Simulation summary

Within DFT (LDA), monoclinic SnGe3SSe3 (Pm) is found to have a hole conductivity effective mass (directional harmonic mean) of 0.311 m_e.
rock-salt tin(II) telluride (Fm-3m) was studied in optB88-vdW, where its V/N equals 33.9 Å3/atom. In the lab, it shows a volume of 31.11 Å³/atom (diffraction).